TiTa3C4 in Pmmm, on the lattice of ZrTa3C4 by optB86b-vdW -> calculated bandgap energy 0.00 eV
Sc6AlN7 in C2/m by HSE06 -> calculated bandgap energy 1.11 eV
Ta2O5 in Cm by PBEsol -> calculated bandgap energy 3.07 eV [experiment: Ta2O5 (phase not stated): band gap 4.0 eV (n-type)]
rutile SnO2 in P42/mnm by GW (G0W0@LDA) -> calculated bandgap energy 2.70 eV [experiment: band gap 3.6 eV (tetragonal)]
CoPt3Al6 in P3m1, +2.4% isotropic strain within the (0001) plane by PBE -> calculated bandgap energy 0.00 eV
PbCdTe2 in Cm by HSE06@PBE -> calculated bandgap energy 1.04 eV
BiAlAsSb in R3m by PBEsol -> calculated bandgap energy 0.00 eV
cubic CaF2, uniaxially strained by +1.5% along [110] by PBE -> calculated bandgap energy 7.04 eV [experiment: unstrained CaF2 (Fm-3m): band gap 12.0 eV (approximate value)]
SnGeTi2O8 in P3, under 1.5 GPa pressure by PBEsol+U -> calculated bandgap energy 3.65 eV
K2ZnHgBr6 in P4/mmm, under 4.5 GPa pressure by AM05 -> calculated bandgap energy 0.00 eV
LaLuO3 in P3m1 by HSE06@PBE -> calculated bandgap energy 6.05 eV [experiment: LaLuO3 (Pnma): optical gap 5.6 eV (at an unstated temperature, on a single crystal)]
L10 NiFe, +1% isotropic strain within the (001) plane by WC -> calculated bandgap energy 0.00 eV
MgZnO2 in P3m1, -1.5% isotropic strain within the (0001) plane by GW (G0W0@PBEsol) -> calculated bandgap energy 3.62 eV [experiment: Mg0.5Zn0.5O (alloy): band gap 4.5 eV (film, metastable solid solution)]
Ti4Hf2C5 in R-3m by AM05 -> calculated bandgap energy 0.00 eV
fluorite ZrO2 by LDA (VWN) -> calculated bandgap energy 3.33 eV [experiment: band gap 5.8 eV (cubic fluorite, indirect)]
In2GaAlSb4 in P3m1 by LDA -> calculated bandgap energy 0.00 eV